Computed values

[r2SCAN] ZrTi3Si2Ge2 [Pm]: mean distance between the zirconium site and the 7 closest atoms = 2.754 Å
[WC] KRb3Ni2O4 [No. 38]: magnetization M = 0.40 μB/atom
[PBEsol] β-disilver telluride [No. 14], -3% (010) biaxial strain: energy difference ΔE with respect to the unstrained lattice = 15.18 meV per atom, avg. in-plane stress (+ = tension) = -3.821 GPa
[GW (G₀W₀@PBE)] YTaO4 (yttrium orthotantalate) [No. 115], under 8 GPa pressure: calculated electronic band gap = 3.66 eV; vs observed: YTaO4 (phase not stated) at ambient pressure: optical gap = 5.0 eV (luminescence excitation spectrum)
[HSE06] Sb2Se3, sheet: E_vac − E_CBM = 4.88 eV
[LDA] CdMnSe2 [No. 8], -1.6% (010) biaxial strain: calculated electronic band gap = 0.90 eV
[PBEsol] Li2ZrTeO6 [No. 146]: volume = 10.8 Å3/atom; vs observed: volume = 10.69 Å³/atom (diffraction)
[PBE] As4P3Br3, sheet, +1.2% uniaxial strain along a shortest lattice vector: cell parameter a = 3.693 Å, unit-cell edge length b = 24.68 Å, average distance from each atom to its closest neighbor = 2.507 Å, thickness between the outermost atoms = 4.275 Å, shortest Br nearest-neighbour distance = 2.668 Å, distance from bromine to the furthest atom in its first coordination sphere = 2.830 Å
[MACE-MPA-0+D3(BJ) (machine-learned potential)] BiSb3Se3Te3 [No. 160], +1.6% (001) biaxial strain: energy difference ΔE with respect to the unstrained lattice = 2.802 meV per atom, avg. in-plane stress (+ = tension) = 0.935 GPa
[vdW-DF-cx] ZrTiSn2Te8 [No. 10]: volume = 31.0 Å3/atom
[r2SCAN] BaCaHfZrO6 [No. 82], -1% (100) biaxial strain (remark: doubtful): hole effective mass (harmonic mean over directions) = 1.366 m₀
[PBE] MgO (magnesium monoxide), 2D form: E_vac − E_VBM = 4.76 eV
[PBE+U] Mn2ZrTiO6 [R3], +1.5% uniaxial strain along [1-100]: maximum local spin moment = 4.534 μB
[rigid-ion Morse (force field)] rutile germanium(IV) oxide [No. 136], starting from the rutile prototype: volume = 9.4 Å3/atom; vs observed: volume = 9.22 Å³/atom (diffraction)
[PBEsol] ordered Sn0.2Si0.3Ge0.5 [No. 8] (remark: doubtful): mean density of states in a window of roughly ±0.2 eV centred on E_F = 0.024 states/eV per atom
[GFN1-xTB (tight binding)] wurtzite carborundum: relative energy vs. the sphalerite-type polymorph = 40.91 meV per atom
[TPSS] B2 IrAl [No. 221] (remark: doubtful: the average over energy may be far from the value at the Fermi level itself, and can even change the other way): mean density of states in a window of roughly ±0.2 eV centred on E_F = 0.253 states/eV per atom
[PBEsol] TiTaNb2Co8 [P3m1] (remark: doubtful): magnetization M = 0.26 μB/atom
[PBEsol] KInS2 [No. 166], +0.75% (0001) biaxial strain (remark: without LO-TO splitting): highest-frequency Γ mode without LO–TO splitting = 277 cm^-1
[PBE+rVV10L] Ca2CuFeO4 [No. 123], +1.2% (001) biaxial strain: mean density of states in a window of roughly ±0.2 eV centred on E_F = 0.335 states/eV per atom, DOS spin polarization near E_F = -54.24 %, maximum local spin moment = 3.055 μB, energy difference ΔE with respect to the unstrained lattice = 3.492 meV per atom, avg. in-plane stress (+ = tension) = 4.507 GPa
[optB86b-vdW] Ti2TaCo6Al3 [No. 25]: magnetization M = 0.03 μB/atom
[r2SCAN] CoPtNi2Si4 [No. 6], uniaxially strained by -2% along [001]: calculated electronic band gap = 0.00 eV
[PBE] BiNiO3 (bismuth nickel oxide) [No. 99]: E_f = -0.90 eV atom⁻¹
[PET-OMat-S (machine-learned potential)] FeHf2NbO8 [Cmm2]: modulus of rigidity (Hill average) = 90.63 GPa, Young's modulus E in the Hill approximation = 235.5 GPa, Poisson's ratio (Voigt–Reuss–Hill average) = 0.299, longitudinal sound velocity v_l (polycrystalline) = 6.625 km/s, aggregate shear-wave velocity V_S = 3.547 km/s, θ_D from the mean sound velocity = 512.7 K
[PBE] PdF2-type magnesium difluoride, under 20 GPa pressure: m_e* = 0.52 m₀
[PBEsol] Hf2ZrNiSi4 [Pm], -1% uniaxial strain along [010]: volume = 15.9 Å3/atom
[PBE+D3(BJ)] Sn3ZnO4 [No. 25]: E_f = -1.26 eV atom⁻¹
[PBE] TaNbCN [No. 6]: mean density of states in a window of roughly ±0.2 eV centred on E_F = 0.536 states/eV per atom
[LDA] cubic barium lead oxide [No. 221] (remark: doubtful: it includes the strain energy of another functional's geometry): energy relative to the Imma phase = 31.11 meV per atom
[PBE] GeBiSbTe4 [C2/m]: E_f = 0.00 eV atom⁻¹
[r2SCAN] NaMnH3 [No. 221] (remark: not the ground state): volume = 10.5 Å3/atom
[PBE] Pb2F2ClBr [No. 99], uniaxially strained by -3% along [100]: energy difference ΔE with respect to the unstrained lattice = 2.880 meV per atom, uniaxial stress (tension positive) = -1.362 GPa